- tetragonal Ga$_2$Al$_2$PAs$_3$ (#115), -0.5% isotropic strain within the (001) plane: optB88-vdW hole mass (harmonic mean over directions) 0.193 m_e
- ZrZn (Pm-3m): optB88-vdW density of states within about 0.2 eV of the Fermi level 0.330 states/eV per atom, mean Fermi velocity 3.176 10⁵ m/s, shear modulus (Hill average) 39.04 GPa, Young's modulus (Hill average) 104.4 GPa, elastic constant C11 131.9 GPa, elastic constant C12 93.73 GPa
- orthorhombic barium lead titanium oxide BaPbTi$_2$O$_6$ (#44), -1.5% (001) biaxial strain, out-of-plane dimension fixed: GGA-PBE mean distance to the nearest neighbour 2.017 Å, shortest distance from Ti to its first shell of neighbours 1.840 Å, longest distance from Ti to its first shell of neighbours 1.979 Å
- tetragonal ordered InSb$_{0.5}$As$_{0.5}$ (#115): GGA-PBE volume 33 Å³/atom
- orthorhombic GeTi$_3$O$_8$ (#65): GGA-PBEsol lowest optical phonon at the zone centre (negative if imaginary) -108.4 cm⁻¹, mean electronic relative permittivity 7.020
- orthorhombic barium titanium oxide Ba$_3$Ti$_2$O$_7$ (#42), +1% isotropic strain within the (001) plane: PET-MAD-S 1.6 (machine-learned potential) volume 15 Å³/atom
- rhombohedral magnesium indium aluminum oxide MgInAlO$_4$ (#160): GGA-PBE electron effective mass 0.30 m_e
- cubic magnesium vanadium nitride Mg$_4$VN$_4$ (#215): HSEsol computed band gap 0.0 eV
- trigonal CdMnSeTe (#156): r²SCAN magnetic moment 1.2 μB/atom
- orthorhombic Be$_2$SnSiN$_4$ (#40): SevenNet-0+D3(BJ) (machine-learned potential) volume 10 Å³/atom
- InGaSSe, sheet: HSE06@PBE electron affinity 4.1 eV
- CoSb2O4 (P42/mbc): r²SCAN magnetic moment 0.4 μB/atom
- trigonal Ti$_2$PtSe$_2$Te$_4$ (#156), under uniaxial strain of -1.5% in the [11$\bar{2}$0] direction: rev-vdW-DF2 density of states within about 0.2 eV of the Fermi level 0.500 states/eV per atom, energy relative to the unstrained cell 1.035 meV/atom, uniaxial stress, positive in tension -0.919 GPa
- trigonal S (#154): revPBE+D3 volume 24 Å³/atom [measured: S (Fddd): volume = 25.32 Å³/atom (diffraction)]
- rhombohedral lanthanum lead tin oxide La$_2$PbSnO$_6$ (#148), +2% isotropic strain within the (0001) plane: GGA-PBEsol volume 16 Å³/atom
- TaVS5 (Pm), at 5 GPa: LDA volume 17 Å³/atom
- SrCaO2 (R-3m): MACE-MPA-0 (machine-learned potential) bulk modulus 92 GPa
- tetragonal barium titanium tin oxide Ba$_2$TiSnO$_6$ (#123), +2.4% (001) biaxial strain, out-of-plane dimension fixed: rigid-ion Morse (force field) energy relative to the unstrained cell 15.81 meV/atom, mean in-plane stress, positive in tension 7.351 GPa
- orthorhombic intermetallic PtAgCu (#44), at 3 GPa: EAM (force field) volume 14 Å³/atom
- InGa3SeS3 (P3m1): HSE06@PBE computed smallest direct gap 1.903 eV
- trigonal TiSnS$_2$Se$_2$ (#156), -1% isotropic strain within the (0001) plane: PBE+D3(BJ) energy relative to the unstrained cell 2.201 meV/atom, mean in-plane stress, positive in tension -1.428 GPa
- orthorhombic Tl$_6$SiGeF$_{14}$ (#65), at 6 GPa: HSE06@PBE computed band gap 4.3 eV
- LiCu (Pm-3m): GGA-PBE density of states within about 0.2 eV of the Fermi level 0.305 states/eV per atom, mean Fermi velocity 8.106 10⁵ m/s
- Hf3S5Te, sheet, +3% biaxial strain in its plane: HSE06@PBE electron affinity 4.4 eV